Relaxed structures from a DFT study of B on O's site in La2O3 (Ia-3)

They can include metastable forms and reference structures, such as a clean host or a free molecule. Learned potentials proposed many of the starting structures, and made any amorphous part.

A periodic cell (BLa32O47, net moment 1 μB), relaxed in DD-RSH-CAM with forces of up to 0.21 eV/Å left:
80
Lattice="0 0 -11.3787 0 11.3787 0 11.3787 0 0" pbc="T T T"
La 2.861 8.835 -11.354
La 5.683 11.371 -11.373
La 8.513 2.472 -11.328
La 2.894 3.192 -11.334
La 0.016 5.715 -11.311
La 0.01 11.319 -11.316
O 4.114 1.453 -10.19
O 7.283 4.204 -10.187
O 1.569 7.177 -10.21
O 9.842 9.859 -10.231
O 10.236 1.558 -9.922
O 1.179 4.099 -9.915
O 6.867 7.259 -9.932
O 4.531 9.789 -9.911
O 7.121 1.145 -9.813
O 4.279 4.518 -9.822
O 9.924 6.865 -9.767
O 1.48 10.186 -9.758
La 5.698 2.834 -8.843
La 0.011 8.526 -8.822
La 2.592 5.723 -8.576
La 8.811 11.31 -8.584
La 8.209 5.681 -8.516
La 3.183 11.372 -8.502
La 5.701 8.522 -8.192
La 0.001 2.837 -8.126
O 9.933 4.567 -7.279
O 1.463 1.125 -7.222
O 4.263 6.872 -7.241
O 7.129 10.177 -7.245
O 4.52 1.586 -7.136
O 6.874 4.086 -7.143
O 1.204 7.267 -7.129
O 10.195 9.798 -7.125
O 9.579 1.368 -7.038
O 1.793 4.302 -7.01
O 7.281 7.14 -6.847
O 4.118 9.909 -6.845
La 11.234 0.093 -5.721
La 2.811 2.602 -5.724
La 8.575 3.086 -5.735
La 0.135 5.623 -5.734
La 5.726 5.677 -5.676
La 2.865 8.211 -5.675
La 8.537 8.844 -5.674
La 5.675 11.372 -5.677
B 11.288 2.896 -4.837
O 7.255 1.442 -4.526
O 4.147 4.224 -4.539
O 9.843 7.077 -4.526
O 1.57 10.009 -4.503
O 10.44 3.857 -4.174
O 4.544 7.262 -4.209
O 6.851 9.785 -4.208
O 4.152 1.169 -4.105
O 7.229 4.491 -4.103
O 1.501 6.865 -4.114
O 9.892 10.177 -4.109
La 5.697 2.829 -3.199
La 0.011 8.527 -3.207
La 3.188 5.665 -2.835
La 8.9 5.678 -2.831
La 2.575 11.286 -2.783
La 8.212 11.373 -2.833
La 5.719 8.505 -2.504
La 0.014 2.828 -2.156
O 7.209 6.82 -1.623
O 4.232 10.188 -1.592
O 9.896 1.097 -1.471
O 6.844 1.562 -1.465
O 4.554 4.097 -1.472
O 1.504 4.569 -1.471
O 10.23 7.264 -1.47
O 1.204 9.752 -1.447
O 1.636 1.416 -1.157
O 9.757 4.248 -1.112
O 4.144 7.129 -1.146
O 7.274 9.9 -1.146
La 5.74 5.658 -0.016
La 8.56 8.18 -0.004

A periodic cell (BLa32O47, charge -1), relaxed in DD-RSH-CAM with forces of up to 0.12 eV/Å left:
80
Lattice="0 0 -11.3787 0 11.3787 0 11.3787 0 0" pbc="T T T"
La 2.858 8.835 -11.352
La 5.687 11.372 -11.377
La 8.521 2.469 -11.329
La 2.88 3.195 -11.345
La 0.014 5.705 -11.32
La 0.006 11.325 -11.318
O 4.105 1.45 -10.202
O 7.286 4.203 -10.188
O 1.564 7.18 -10.219
O 9.843 9.858 -10.235
O 10.239 1.555 -9.921
O 1.177 4.1 -9.922
O 6.864 7.256 -9.93
O 4.534 9.786 -9.913
O 7.119 1.143 -9.817
O 4.278 4.521 -9.832
O 9.923 6.865 -9.767
O 1.479 10.184 -9.754
La 5.699 2.837 -8.838
La 0.01 8.518 -8.806
La 2.593 5.736 -8.58
La 8.811 11.303 -8.583
La 8.216 5.667 -8.501
La 3.184 11.376 -8.497
La 5.704 8.52 -8.189
La 0.004 2.841 -8.127
O 9.943 4.562 -7.286
O 1.47 1.133 -7.226
O 4.542 1.562 -7.156
O 6.861 4.096 -7.155
O 4.273 6.871 -7.247
O 7.12 10.179 -7.25
O 9.59 1.365 -7.061
O 1.232 7.272 -7.139
O 10.17 9.792 -7.136
O 1.827 4.286 -7.047
O 7.285 7.137 -6.848
O 4.114 9.905 -6.847
La 11.219 0.143 -5.699
La 2.782 2.628 -5.716
La 8.649 3.06 -5.674
La 0.162 5.531 -5.68
La 5.738 5.664 -5.679
La 2.86 8.206 -5.677
La 8.546 8.837 -5.672
La 5.669 11.374 -5.682
B 11.279 2.884 -4.812
O 7.236 1.437 -4.521
O 4.157 4.223 -4.547
O 9.829 7.1 -4.508
O 1.58 10.01 -4.486
O 10.374 3.965 -4.166
O 4.548 7.262 -4.208
O 6.851 9.784 -4.208
O 4.146 1.166 -4.102
O 7.21 4.496 -4.088
O 1.51 6.876 -4.103
O 9.89 10.16 -4.108
La 5.694 2.828 -3.203
La 0.008 8.524 -3.211
La 8.913 5.666 -2.855
La 8.234 0.009 -2.848
La 3.178 5.653 -2.844
La 2.575 11.287 -2.783
La 5.723 8.502 -2.506
La 11.367 2.831 -2.207
O 7.204 6.827 -1.616
O 4.23 10.189 -1.593
O 6.843 1.567 -1.465
O 4.551 4.094 -1.474
O 1.511 4.591 -1.464
O 10.233 7.265 -1.464
O 9.882 1.081 -1.446
O 1.206 9.756 -1.44
O 1.622 1.425 -1.177
O 9.748 4.247 -1.105
O 4.144 7.13 -1.14
O 7.275 9.902 -1.144
La 5.744 5.657 -0.02
La 8.56 8.176 -0.005

A periodic cell (BLa32O47, charge -2, net moment 1 μB), relaxed in DD-RSH-CAM:
80
Lattice="0 0 -11.3787 0 11.3787 0 11.3787 0 0" pbc="T T T"
La 8.519 2.499 -11.369
La 2.821 3.195 -11.376
La 5.681 5.691 -11.377
La 11.362 5.719 -11.363
La 8.522 8.21 -11.366
O 4.117 1.465 -10.242
O 7.259 4.229 -10.188
O 1.559 7.179 -10.236
O 9.806 9.903 -10.237
O 10.211 1.59 -9.925
O 1.137 4.122 -9.929
O 6.856 7.245 -9.902
O 4.543 9.768 -9.947
O 7.139 1.159 -9.829
O 4.231 4.523 -9.805
O 9.904 6.86 -9.766
O 1.475 10.191 -9.815
La 5.706 2.835 -8.876
La 0.001 8.529 -8.859
La 2.515 5.723 -8.561
La 3.214 11.359 -8.559
La 8.843 11.357 -8.562
La 8.217 5.662 -8.503
La 0.017 2.824 -8.182
La 5.692 8.513 -8.2
O 1.498 1.141 -7.424
O 4.246 6.845 -7.275
O 7.139 10.178 -7.29
O 4.631 1.486 -7.225
O 9.95 4.504 -7.205
O 10.151 9.747 -7.211
O 6.889 4.078 -7.139
O 1.181 7.274 -7.141
O 9.714 1.421 -6.975
O 1.668 4.282 -6.989
O 7.284 7.125 -6.866
O 4.115 9.879 -6.86
La 2.928 2.603 -5.804
La 0.013 11.375 -5.771
La 5.721 5.668 -5.685
La 2.846 8.179 -5.687
La 8.561 8.842 -5.702
La 5.699 11.354 -5.692
La 8.63 3.134 -5.626
La 0.085 5.529 -5.586
O 4.176 4.232 -4.562
O 7.295 1.443 -4.518
O 9.837 7.162 -4.535
O 1.598 9.901 -4.536
B 0.932 1.929 -4.404
O 4.54 7.255 -4.225
O 6.867 9.767 -4.228
O 4.286 1.132 -4.129
O 10.05 4.271 -4.106
O 7.128 4.524 -4.091
O 1.49 6.843 -4.094
O 9.9 10.153 -4.147
La 5.695 2.822 -3.198
La 0.01 8.548 -3.213
La 2.474 0.071 -2.894
La 3.171 5.626 -2.862
La 8.255 11.377 -2.868
La 8.832 5.753 -2.843
La 5.669 8.542 -2.515
La 11.299 2.935 -2.415
O 7.103 6.895 -1.551
O 4.23 10.214 -1.59
O 9.845 1.142 -1.493
O 6.843 1.576 -1.477
O 4.532 4.095 -1.466
O 1.472 4.629 -1.494
O 10.192 7.326 -1.451
O 1.158 9.818 -1.481
O 4.091 7.138 -1.163
O 7.278 9.923 -1.167
O 1.561 1.488 -1.113
O 9.703 4.304 -1.094
La 0.001 0.011 -0.006
La 5.683 0.004 -0.041
La 2.829 8.882 -0.038

A periodic cell (BLa32O47, charge -3), relaxed in DD-RSH-CAM:
80
Lattice="0 0 -11.3787 0 11.3787 0 11.3787 0 0" pbc="T T T"
La 8.515 2.498 -11.364
La 2.816 3.194 -11.363
La 11.355 5.718 -11.355
La 8.522 8.207 -11.362
O 4.128 1.464 -10.248
O 7.253 4.225 -10.175
O 1.559 7.175 -10.237
O 9.803 9.897 -10.239
O 4.55 9.753 -9.951
O 10.197 1.588 -9.92
O 1.131 4.127 -9.92
O 6.855 7.24 -9.901
O 7.139 1.153 -9.823
O 4.232 4.525 -9.8
O 9.901 6.86 -9.757
O 1.481 10.169 -9.826
La 5.702 2.828 -8.865
La 0.003 8.53 -8.851
La 2.516 5.725 -8.559
La 8.848 11.349 -8.554
La 3.223 11.353 -8.567
La 8.219 5.659 -8.493
La 0.019 2.815 -8.17
La 5.695 8.508 -8.195
O 1.498 1.127 -7.53
O 4.248 6.844 -7.275
O 7.14 10.168 -7.291
O 4.66 1.445 -7.243
O 9.942 4.513 -7.195
O 10.137 9.726 -7.229
O 6.897 4.07 -7.135
O 1.189 7.276 -7.139
O 9.691 1.424 -6.971
O 1.656 4.3 -6.996
O 7.286 7.12 -6.867
O 4.118 9.865 -6.856
La 2.895 2.602 -5.824
La 0.043 0.047 -5.75
La 5.714 5.652 -5.685
La 2.843 8.181 -5.68
La 8.575 8.838 -5.702
La 5.7 11.35 -5.691
La 8.638 3.132 -5.616
La 0.097 5.5 -5.565
O 7.303 1.44 -4.516
O 4.216 4.248 -4.537
O 9.838 7.153 -4.529
O 1.595 9.898 -4.542
B 1.013 1.92 -4.423
O 4.538 7.252 -4.227
O 6.869 9.757 -4.225
O 4.316 1.109 -4.122
O 10.055 4.261 -4.082
O 7.139 4.521 -4.088
O 1.493 6.842 -4.088
O 9.883 10.133 -4.131
La 5.69 2.817 -3.202
La 0.016 8.556 -3.215
La 2.457 0.125 -2.937
La 3.161 5.588 -2.873
La 8.262 11.372 -2.87
La 8.831 5.751 -2.836
La 5.659 8.539 -2.517
La 11.316 2.919 -2.4
O 4.244 10.202 -1.575
O 9.838 1.135 -1.479
O 6.842 1.572 -1.472
O 4.539 4.086 -1.456
O 1.468 4.633 -1.465
O 7.099 6.895 -1.549
O 1.147 9.815 -1.482
O 10.191 7.331 -1.447
O 4.09 7.127 -1.16
O 7.284 9.917 -1.165
O 1.546 1.495 -1.053
O 9.668 4.33 -1.062
La 2.825 8.883 -0.055
La 0.008 0.008 0
La 5.677 5.685 0
La 5.683 11.377 -0.044

A periodic cell (BLa32O47, charge +1), relaxed in DD-RSH-CAM with forces of up to 0.42 eV/Å left:
80
Lattice="0 0 -11.3787 0 11.3787 0 11.3787 0 0" pbc="T T T"
La 0.011 5.708 -11.358
La 8.542 8.219 -11.373
La 5.648 0.023 -11.335
La 8.484 2.585 -11.334
La 0.096 11.358 -11.324
O 4.103 1.489 -10.21
O 7.322 4.224 -10.23
O 1.569 7.192 -10.216
O 9.826 9.942 -10.203
O 10.209 1.608 -10.019
O 1.184 4.144 -9.922
O 6.879 7.267 -9.921
O 4.527 9.813 -9.927
O 7.162 1.203 -9.799
O 4.26 4.558 -9.827
O 9.925 6.883 -9.783
O 1.462 10.237 -9.796
La 5.692 2.881 -8.852
La 0.011 8.529 -8.852
La 2.553 5.735 -8.56
La 3.209 0.017 -8.538
La 8.873 0.024 -8.549
La 8.237 5.702 -8.531
La 0.025 2.893 -8.223
La 5.705 8.547 -8.233
O 1.513 1.236 -7.299
O 9.953 4.542 -7.261
O 4.273 6.886 -7.283
O 7.183 10.199 -7.3
O 4.617 1.51 -7.218
O 6.907 4.135 -7.162
O 1.196 7.293 -7.152
O 10.24 9.834 -7.078
O 9.845 1.469 -6.909
O 1.617 4.274 -6.926
O 7.344 7.198 -6.865
O 4.115 9.911 -6.886
La 3.004 2.737 -5.853
La 0.118 0.053 -5.821
La 8.513 8.84 -5.753
La 5.653 0.009 -5.734
La 8.567 3.182 -5.678
La 0.054 5.666 -5.675
La 5.741 5.723 -5.697
La 2.876 8.214 -5.703
O 7.228 1.477 -4.552
O 4.208 4.266 -4.572
O 1.607 9.964 -4.56
O 9.843 7.274 -4.493
O 10.179 4.184 -4.205
O 4.54 7.279 -4.23
O 6.894 9.758 -4.24
O 4.267 1.152 -4.134
O 7.184 4.549 -4.121
O 1.494 6.883 -4.093
O 10.071 10.56 -3.729
B 10.667 0.306 -3.162
La 5.676 2.886 -3.217
La 0.1 8.49 -3.134
La 2.536 0.044 -2.863
La 3.187 5.659 -2.875
La 8.883 5.725 -2.855
La 7.887 11.359 -2.833
La 0.085 2.983 -2.553
La 5.651 8.496 -2.493
O 10.082 0.812 -2.016
O 7.165 6.874 -1.578
O 4.21 10.257 -1.602
O 6.879 1.605 -1.45
O 4.551 4.128 -1.481
O 1.481 4.608 -1.529
O 10.241 7.284 -1.456
O 1.203 9.797 -1.445
O 1.57 1.513 -1.175
O 9.819 4.181 -1.193
O 4.117 7.162 -1.162
O 7.186 9.908 -1.116
La 2.859 3.215 -0.007
La 5.699 5.705 -0.016
La 2.859 8.869 -0.01

A periodic cell (BLa32O47, charge +1), relaxed in HSE06 with forces of up to 0.33 eV/Å left:
80
Lattice="0 0 -11.3787 0 11.3787 0 11.3787 0 0" pbc="T T T"
La 0.01 5.703 -11.358
La 8.545 8.223 -11.377
La 5.648 0.025 -11.333
La 8.491 2.582 -11.34
La 0.091 11.365 -11.328
O 4.099 1.488 -10.212
O 7.326 4.222 -10.232
O 1.573 7.19 -10.217
O 9.824 9.943 -10.208
O 10.216 1.614 -10.015
O 1.183 4.142 -9.921
O 6.878 7.271 -9.923
O 4.529 9.809 -9.928
O 7.161 1.204 -9.796
O 4.259 4.563 -9.831
O 9.925 6.881 -9.783
O 1.461 10.24 -9.795
La 5.686 2.887 -8.842
La 0.012 8.53 -8.849
La 2.56 5.73 -8.555
La 3.202 0.014 -8.537
La 8.873 0.029 -8.549
La 8.241 5.701 -8.532
La 0.024 2.894 -8.228
La 5.706 8.548 -8.236
O 1.514 1.238 -7.296
O 9.951 4.546 -7.263
O 4.274 6.886 -7.287
O 7.187 10.204 -7.301
O 4.619 1.504 -7.215
O 6.91 4.128 -7.16
O 1.194 7.296 -7.154
O 10.245 9.833 -7.082
O 9.845 1.47 -6.901
O 1.609 4.276 -6.915
O 7.347 7.197 -6.862
O 4.113 9.91 -6.882
La 3.007 2.742 -5.859
La 0.116 0.055 -5.807
La 5.655 0.003 -5.73
La 8.57 3.174 -5.677
La 0.048 5.678 -5.68
La 5.739 5.72 -5.701
La 2.875 8.216 -5.703
La 8.52 8.843 -5.749
O 7.233 1.473 -4.554
O 4.201 4.266 -4.566
O 1.611 9.961 -4.56
O 9.839 7.272 -4.497
O 10.192 4.178 -4.207
O 4.542 7.279 -4.231
O 6.89 9.752 -4.24
O 4.259 1.154 -4.136
O 7.183 4.548 -4.117
O 1.493 6.878 -4.091
O 10.073 10.564 -3.73
B 10.663 0.311 -3.161
La 5.675 2.884 -3.21
La 0.095 8.493 -3.134
La 2.534 0.049 -2.868
La 3.184 5.664 -2.871
La 8.879 5.723 -2.856
La 7.885 11.358 -2.831
La 0.087 2.973 -2.561
La 5.65 8.496 -2.501
O 10.082 0.816 -2.015
O 7.166 6.872 -1.583
O 4.21 10.261 -1.605
O 4.552 4.126 -1.48
O 1.481 4.607 -1.536
O 10.246 7.284 -1.458
O 6.872 1.61 -1.45
O 1.2 9.796 -1.445
O 1.571 1.514 -1.175
O 9.818 4.179 -1.195
O 4.116 7.161 -1.159
O 7.188 9.909 -1.113
La 2.858 3.209 -0.007
La 5.705 5.703 -0.018
La 2.858 8.864 -0.009

A periodic cell (BLa32O47, charge +1), relaxed in DD-RSH-CAM with forces of up to 0.32 eV/Å left:
80
Lattice="0 0 -11.3787 0 11.3787 0 11.3787 0 0" pbc="T T T"
La 2.866 8.861 -11.377
La 5.653 0.033 -11.324
La 8.468 2.583 -11.31
La 0.028 5.711 -11.342
La 0.092 11.357 -11.323
O 4.095 1.496 -10.204
O 7.313 4.233 -10.227
O 1.581 7.186 -10.218
O 9.83 9.941 -10.208
O 10.209 1.604 -10.021
O 1.192 4.129 -9.913
O 4.252 4.584 -9.884
O 6.888 7.28 -9.932
O 4.524 9.823 -9.927
O 7.162 1.193 -9.793
O 9.936 6.882 -9.786
O 1.46 10.241 -9.794
La 0.028 8.515 -8.86
La 5.65 2.93 -8.819
La 8.865 0.025 -8.555
La 3.208 0.016 -8.534
La 2.582 5.685 -8.513
La 8.239 5.701 -8.533
La 0.016 2.898 -8.217
La 5.701 8.551 -8.238
O 1.516 1.239 -7.262
O 9.949 4.546 -7.265
O 4.262 6.939 -7.297
O 7.181 10.202 -7.293
O 4.621 1.487 -7.216
O 6.964 4.119 -7.167
O 1.194 7.293 -7.147
O 10.234 9.811 -7.077
O 9.855 1.456 -6.91
O 1.544 4.267 -6.888
O 7.329 7.189 -6.878
O 4.114 9.923 -6.88
La 3.053 2.75 -5.894
La 0.105 0.009 -5.848
La 5.683 5.664 -5.755
La 8.486 8.824 -5.755
La 5.654 0.006 -5.728
La 8.572 3.174 -5.678
La 0.04 5.694 -5.69
La 2.881 8.22 -5.705
O 7.221 1.469 -4.543
O 4.187 4.265 -4.503
O 9.829 7.277 -4.49
O 1.613 9.972 -4.548
O 10.214 4.179 -4.212
O 4.53 7.277 -4.239
O 6.894 9.764 -4.236
O 4.225 1.181 -4.147
O 7.187 4.53 -4.13
O 1.485 6.887 -4.09
O 10.091 10.578 -3.74
B 10.67 0.331 -3.187
La 5.678 2.891 -3.206
La 0.094 8.488 -3.133
La 3.196 5.681 -2.865
La 8.876 5.723 -2.865
La 2.552 0.023 -2.841
La 7.896 11.361 -2.826
La 0.064 2.998 -2.526
La 5.662 8.491 -2.507
O 10.101 0.822 -2.027
O 7.178 6.876 -1.593
O 4.211 10.255 -1.609
O 4.554 4.132 -1.481
O 1.481 4.605 -1.535
O 10.251 7.272 -1.459
O 6.883 1.604 -1.442
O 1.21 9.795 -1.444
O 1.577 1.51 -1.2
O 9.826 4.164 -1.198
O 4.128 7.173 -1.169
O 7.19 9.912 -1.117
La 2.87 3.219 -0.01
La 5.706 5.71 -0.019
La 8.55 8.218 -0.003

A periodic cell (BLa32O47, charge +4, atomic moments summing to 0.3 μB), relaxed in r2SCAN with forces of up to 0.17 eV/Å left:
80
Lattice="0 0 -11.3787 0 11.3787 0 11.3787 0 0" pbc="T T T"
La 5.74 5.733 -11.353
La 8.553 8.223 -11.351
La 5.675 0.024 -11.327
La 8.5 2.584 -11.31
La 2.966 3.288 -11.285
La 0.031 5.721 -11.292
La 2.877 8.857 -11.339
La 11.374 11.278 -11.218
O 4.108 1.502 -10.195
O 7.339 4.227 -10.207
O 1.597 7.176 -10.187
O 9.827 9.948 -10.183
O 10.23 1.595 -9.974
O 1.219 4.125 -9.878
O 6.897 7.289 -9.897
O 4.518 9.827 -9.905
O 7.171 1.198 -9.779
O 4.272 4.552 -9.777
O 9.946 6.863 -9.761
O 1.443 10.243 -9.727
La 5.742 2.88 -8.831
La 0.015 8.494 -8.815
La 3.203 0.02 -8.531
La 8.829 0.025 -8.508
La 2.561 5.726 -8.502
La 8.25 5.697 -8.51
La 0.028 2.882 -8.192
La 5.693 8.54 -8.228
O 9.947 4.518 -7.253
O 4.289 6.849 -7.264
O 7.145 10.23 -7.264
O 1.528 1.218 -7.167
O 4.556 1.648 -7.145
O 6.914 4.1 -7.123
O 1.208 7.302 -7.135
O 10.184 9.751 -7.094
O 4.111 9.941 -6.858
O 9.872 1.415 -6.843
O 1.6 4.259 -6.819
O 7.327 7.183 -6.833
La 0.117 11.253 -5.907
La 2.995 2.628 -5.783
La 5.677 0.009 -5.719
La 8.566 3.154 -5.67
La 5.752 5.7 -5.674
La 0.014 5.764 -5.722
La 2.922 8.182 -5.686
La 8.461 8.82 -5.727
O 7.207 1.474 -4.52
O 4.161 4.251 -4.53
O 9.825 7.299 -4.465
O 1.647 9.862 -4.54
O 10.294 4.184 -4.222
O 4.587 7.273 -4.202
O 6.883 9.815 -4.214
O 4.112 1.21 -4.149
O 7.207 4.528 -4.081
O 1.487 6.824 -4.066
O 0.487 1.037 -3.697
O 10.217 10.658 -3.706
La 5.686 2.894 -3.159
B 10.803 0.374 -3.09
La 0.102 8.45 -3.096
La 2.662 11.204 -2.912
La 7.97 0.005 -2.814
La 3.239 5.72 -2.822
La 8.847 5.766 -2.839
La 0.016 3.178 -2.531
La 5.71 8.502 -2.484
O 10.226 0.929 -1.953
O 7.198 6.873 -1.553
O 4.254 10.211 -1.583
O 1.53 4.562 -1.519
O 6.908 1.609 -1.437
O 4.585 4.151 -1.428
O 10.274 7.269 -1.423
O 1.203 9.892 -1.437
O 9.828 4.189 -1.192
O 4.137 7.18 -1.126
O 7.252 9.932 -1.112
